Calculated properties

At the DFT (r2SCAN) level, Ba2RuNbO6 [#123] (uniaxially strained by +1% along [110]) shows a net magnetic moment μ of 0.12 μB per atom.
At the PET-MAD-S 1.6 (machine-learned potential) level, Ge2BiSb3Te8 [#21] (remark: without LO-TO splitting) shows a highest phonon wavenumber at q = 0 (without LO–TO splitting) of 152 cm⁻¹.
At the SevenNet-l3i5 (machine-learned potential) level, tetragonal strontium stannate [#140] ((100) biaxial strain, ε = -3%) shows a mean atomic volume of 13.3 Å^3/atom. When unstrained SrSnO3 (Pnma) is measured, the volume is 13.07 Å³/atom (diffraction).
According to PET-OMAD-S (machine-learned potential), a nanosheet of molybdenum trioxide (biaxial in-plane strain ε = +2.25%) has a strain-induced change in total energy of 8.089 meV atom⁻¹ and an average in-plane stress (tensile positive) of 3.002 N/m.